Simulation summary

* intermetallic AgSn2 [Fm-3m], constrained to the PtSn2 lattice: PBEsol (remark: doubtful) density of states within about 0.2 eV of the Fermi level 0.473 states/eV per atom, mean Fermi velocity 10.95 10⁵ m/s
* rock-salt TaC [Fm-3m]: r2SCAN density of states within about 0.4 eV of the Fermi level 0.301 states/eV per atom, Drude plasma energy (mean over directions) 8.435 eV, resistivity times mean free path, ρλ (mean over directions) 7.006 10⁻¹⁶ Ω m² [measured: plasma energy 7.9 eV (fit to optical phase data)]